Computed values

compound & symmetry & system & functional & remark & result & experiment \\
\hline
Bi$_{2}$O$_{10}$Te$_{2}$W & C2/c, #15 & conduction-band electrons & r2SCAN with spin–orbit coupling & - & S at carrier concentration 1e+21 cm⁻³ and T = 300 K -35 μV/K & - \\
AuScSe$_{3}$Sr & Pnma, #62 & - & r²SCAN & - & gold electric field gradient (V$_{zz}$) 15.3 ×10²¹ V/m²; asymmetry parameter η of the Au EFG tensor 0.08 & - \\
MnNbSi$_{2}$Y$_{2}$ & P$\bar{4}$m2, #115 & - & r2SCAN with spin–orbit coupling & - & m$_{orb}$(Y) for M ∥ c -0.005 μ_B; m$_{orb}$(Mn) for M ∥ c 0.015 μ_B; orbital magnetic moment of yttrium with spins along the a axis -0.004 μ_B; orbital magnetic moment of manganese with spins along the a axis 0.006 μ_B & - \\
glassy La$_{40}$O$_{60}$ (at.%) & - & carbon dopant on a lanthanum site & HSE06 & this method missed its lab check; a learned potential made the glass & σ of the vertical level E − E$_{V}$ over sites, q = 0 → +1 1.01 eV; σ of the vertical level E − E$_{V}$ over sites, q = -1 → 0 0.20 eV & - \\
Al$_{3}$IrNi$_{2}$Sc$_{3}$ & P$\bar{6}$2m, #189 & - & r²SCAN & - & iridium electric field gradient (V$_{zz}$) 5.46 ×10²¹ V/m²; asymmetry parameter η of the Ir EFG tensor 0.00; abs(C$_{Q}$) for Ir 108 MHz; position of the highest-frequency peak in the iridium NQR spectrum 53.8 MHz & - \\
Cr$_{2}$IrRh$_{6}$ & C2/m, #12 & - & r2SCAN with spin–orbit coupling & - & orbital magnetic moment of chromium with spins along [1 0 0.52] 0.030 μ_B; orbital magnetic moment of iridium with spins along [1 0 0.52] 0.118 μ_B; Cr orbital magnetic moment (spin quantization axis along b) 0.016 μ_B; Ir orbital magnetic moment (spin quantization axis along b) 0.072 μ_B & - \\
BeNaSb & P6$_{3}$/mmc, #194 & - & HSE06 with spin–orbit coupling & - & ratio of a-axis electrical conductivity to relaxation time at 600 K without doping 6e-05 ×10¹⁸ per Ω m s & - \\
Cr$_{2}$O$_{7}$Y$_{2}$ & I4$_{1}$/a, #88 & - & r2SCAN with spin–orbit coupling & - & magnetocrystalline anisotropy coefficient 0.030 MJ/m³; MAE 0.012 meV per magnetic atom & - \\
Te$_{4}$Ti$_{2}$Zr & C2/m, #12 & - & r²SCAN & - & Curie temperature 160 K & - \\
FeSiZr & Pnma, #62 & - & r2SCAN with spin–orbit coupling & - & Zr orbital magnetic moment (spin quantization axis along b) -0.020 μ_B; Fe orbital magnetic moment (spin quantization axis along b) 0.072 μ_B; orbital magnetic moment of zirconium with spins along the a axis -0.018 μ_B; orbital magnetic moment of iron with spins along the a axis 0.068 μ_B & - \\
AsFeTa$_{4}$ & P4/mcc, #124 & - & r2SCAN with spin–orbit coupling & - & m$_{orb}$(Fe) for M ∥ c 0.020 μ_B; orbital moment μ$_{L}$ of Fe with magnetisation parallel to [110] 0.017 μ_B & - \\
Ba$_{2}$GaInS$_{5}$ & Cmc2$_{1}$, #36 & - & r2SCAN with spin–orbit coupling & - & ratio of a-axis electrical conductivity to relaxation time at 900 K without doping 7.9e-05 ×10¹⁸ per Ω m s; intrinsic b-axis conductivity normalised by the relaxation time τ at 900 K 3.2e-06 ×10¹⁸ per Ω m s; conductivity-to-relaxation-time ratio (undoped, c direction, 900 K) 1.3e-05 ×10¹⁸ per Ω m s & - \\
Heusler CrFe$_{2}$Si & - & - & r²SCAN & - & total magnetic moment per atom 0.00 μB per atom & saturation moment per atom = 0.5125 μB (polycrystal, 5 K, saturation magnetisation) \\
F$_{6}$NaOs & Fm$\bar{3}$m, #225 & - & r2SCAN with spin–orbit coupling & - & m$_{orb}$(Os) for M ∥ c -0.132 μ_B; m$_{orb}$(F) for M ∥ c 0.010 μ_B; orbital moment μ$_{L}$ of Os with magnetisation parallel to [110] -0.138 μ_B; orbital moment μ$_{L}$ of F with magnetisation parallel to [110] 0.010 μ_B & - \\
AuCuTi$_{4}$ & P4/mmm, #123 & - & r²SCAN & - & gold electric field gradient (V$_{zz}$) -17.2 ×10²¹ V/m²; asymmetry parameter η of the Au EFG tensor 0.00 & - \\
GeO$_{3}$Ti & I4/m, #87 & - & r2SCAN+U with spin–orbit coupling & - & thermopower S (undoped, T = 900 K) -394 μV/K & - \\
Ir$_{2}$NiZn$_{5}$ & I4/mmm, #139 & - & r²SCAN & - & abs(C$_{Q}$) for Ir 165 MHz; position of the highest-frequency peak in the iridium NQR spectrum 82.5 MHz & - \\
vanadium trichloride & P$\bar{1}$, #2 & - & r2SCAN with spin–orbit coupling & - & magnetocrystalline anisotropy coefficient 0.016 MJ/m³ & - \\
BCo$_{2}$IrSc & P4/mmm, #123 & - & r²SCAN & - & iridium electric field gradient (V$_{zz}$) -25.6 ×10²¹ V/m²; asymmetry parameter η of the Ir EFG tensor 0.00; abs(C$_{Q}$) for Ir 506 MHz; position of the highest-frequency peak in the iridium NQR spectrum 253 MHz & - \\
PdTi$_{6}$Zn & Pm$\bar{3}$, #200 & - & r²SCAN & With all its spins parallel, the crystal lies 6.2 meV per spin above this order in r2SCAN, which is far more than in the model. So its spins don't follow the model, and none of these values can be relied on & paramagnetic Curie temperature θ$_{p}$ 174 K & - \\
platinum disulfide monolayer supported on indium(001) & - & - & r2SCAN+rVV10 & - & vacuum-level shift ΔE$_{vac}$ upon sheet adsorption 1.047 eV & - \\
Ba$_{6}$Pd$_{2}$I$_{3}$Br & C2/m, no. 12 & - & r2SCAN+rVV10 & - & E$_{hull}$ 14 meV/atom; DOS at the Fermi level 0.52 per eV per atom; γ$_{band}$ 14.5 mJ/(mol K²) & - \\
rucklidgeite (PbBi2Te4) & R-3m & holes & HSE06 with spin–orbit coupling & - & S at carrier concentration 1e+21 cm⁻³ and T = 900 K 117 μV/K & - \\
Ge$_{2}$InPt$_{2}$RhY$_{3}$ & Amm2, #38 & - & r²SCAN & - & asymmetry parameter η of the Rh EFG tensor 0.12; platinum electric field gradient (V$_{zz}$) 43.9 ×10²¹ V/m²; asymmetry parameter η of the Pt EFG tensor 0.15 & - \\
Al$_{2}$Au$_{2}$BaMg & P$\bar{3}$m1, #164 & - & r²SCAN & - & gold electric field gradient (V$_{zz}$) 10.6 ×10²¹ V/m²; asymmetry parameter η of the Au EFG tensor 0.00; abs(C$_{Q}$) for Au 140 MHz; position of the highest-frequency peak in the gold NQR spectrum 70.1 MHz & - \\
As$_{2}$La$_{6}$N & P2$_{1}$/c, #14 & - & r2SCAN+rVV10 & - & total magnetic moment per atom 0.00 μB per atom & - \\
ordered Mg$_{0.25}$Zn$_{0.75}$S & P$\bar{4}$3m, #215 & native sulfur interstitial, Δμ at the growth limit of lowest defect ΔH$_{f}$ & r2SCAN with HSE06 band edges & - & energy of formation for net charge +3 with the electron chemical potential at the VBM 1.56 eV & - \\
scheelite-type potassium tetraoxotechnetate(VII) & - & at 300 kelvin & r²SCAN & - & a-axis phonon thermal conductivity κ$_{ph}$ 1.1 W/mK; b-direction phonon thermal conductivity k$_{ph}$ 1.1 W/mK & - \\
barium cadmium tantalate & P$\bar{3}$m1, #164 & nickel dopant on a tantalum site, Δμ at the growth limit of lowest defect ΔH$_{f}$ & r2SCAN with HSE06 band edges & - & formation energy with the Fermi level at midgap 0.47 eV & - \\
AuPd$_{6}$Sn$_{2}$ & C2/m, #12 & 197Au Mössbauer resonance & r²SCAN & - & gold quadrupole splitting Δ -0.31 mm/s; gold electric field gradient (V$_{zz}$) -2.71 ×10²¹ V/m²; asymmetry parameter η of the Au EFG tensor 0.75 & - \\
AgAuF$_{8}$H$_{2}$ & C2/m, #12 & - & r2SCAN+rVV10 shifted to the HSE06 gap & - & direct-transition absorption coefficient α(589 nm) 22 per μm & - \\
ZrMn6Si6 & P6/mmm & - & r2SCAN with spin–orbit coupling & - & m$_{orb}$(Mn) for M ∥ c 0.022 μ_B; orbital magnetic moment of manganese with spins along the a axis 0.016 μ_B & - \\